Task: estimate the GGA-PBEsol result for CoNi3W8 [No. 221].
Answer: atomic volume 16 Å^3/atom

Task: estimate the GGA-PBEsol result for ZrNb4VN6 [No. 156] (under an applied pressure of 8 GPa).
Answer: atomic volume 10 Å^3/atom

Task: estimate the rev-vdW-DF2 result for TiMoS4 [P-6m2].
Answer: atomic volume 18 Å^3/atom

Task: estimate the SevenNet-l3i5 (machine-learned potential) result for orthorhombic perovskite barium metaplumbate.
Answer: atomic volume 17 Å^3/atom
Experimentally, BaPbO3 (Imma) has a volume of 15.44 Å³/atom (diffraction).

Task: estimate the r2SCAN+rVV10 result for Pb2SSe [P4/nmm].
Answer: atomic volume 28 Å^3/atom

Task: estimate the GFN1-xTB (tight binding) result for Ge3Si5 [No. 156].
Answer: atomic volume 23 Å^3/atom

Task: estimate the PET-OMat-S (machine-learned potential) result for TaNb6N7 [No. 148] (under an applied pressure of 6 GPa).
Answer: atomic volume 11 Å^3/atom

Q: What does MACE-MPA-0+D3(BJ) (machine-learned potential) give for trigonal Se [P3121] (+2% uniaxial strain along [11-20])?
A: The atomic volume is 29 Å^3/atom.
Experimentally, unstrained Se (P3121) has a volume of 27.26 Å³/atom (diffraction).

Q: What does PET-OMAD-S (machine-learned potential) give for MoZrS4 [Cmmm] (at 3 GPa)?
A: The atomic volume is 20 Å^3/atom.

Q: What does GGA-PBE give for Dy3Ni6Al2 [No. 229]?
A: The atomic volume is 16 Å^3/atom.
Experimentally, Dy3Ni6Al2 (Im-3m) has a volume of 16.12 Å³/atom (diffraction).

Q: What does BLYP give for beta-lithium arsenate?
A: The atomic volume is 11 Å^3/atom.

Q: What does PBE+D4 give for BiSe3 [R3m]?
A: The atomic volume is 25 Å^3/atom.

Task: estimate the GFN1-xTB (tight binding) result for Al2GaAs3 [No. 119] (under biaxial strain of +2% in the (110) plane).
Answer: atomic volume 23 Å^3/atom

Task: estimate the PBE+D3(BJ) result for MgHgCl4 [No. 115].
Answer: atomic volume 27 Å^3/atom

Task: estimate the r²SCAN result for ScInO3 [No. 161].
Answer: atomic volume 12 Å^3/atom

Task: estimate the GGA-PBEsol result for CdGeAs4P2 [P-6m2].
Answer: atomic volume 19 Å^3/atom

Task: estimate the MACE-MPA-0 (machine-learned potential) result for antiperovskite CdCNi3 [No. 221].
Answer: atomic volume 11 Å^3/atom

Task: estimate the DFT-LDA result for hexagonal tungsten mononitride [No. 187].
Answer: atomic volume 10 Å^3/atom
Measurements on it find a volume of 10.23 Å³/atom (diffraction).

Q: What does RPBE give for CuPF4 [No. 65] (under an applied pressure of 12 GPa)?
A: The atomic volume is 12 Å^3/atom.

Task: estimate the PET-OMat-S (machine-learned potential) result for lead metastannate [No. 99].
Answer: atomic volume 14 Å^3/atom
In experiments on PbSnO3 (Fd-3m), the volume is 15.39 Å³/atom (diffraction).

Task: estimate the rev-vdW-DF2 result for GeSnO2 [No. 129].
Answer: atomic volume 16 Å^3/atom

Task: estimate the r²SCAN result for simple cubic germanium.
Answer: atomic volume 19 Å^3/atom
In the lab, Ge (Fd-3m) shows a volume of 22.64 Å³/atom (298 K, diffraction).

Task: estimate the GGA-PBEsol result for TaSnS4 [Cmmm] (at 3 GPa).
Answer: atomic volume 21 Å^3/atom

Q: What does GGA-PBEsol give for KBiHf2O6 [No. 38] (under an applied pressure of 8 GPa)?
A: The atomic volume is 13 Å^3/atom.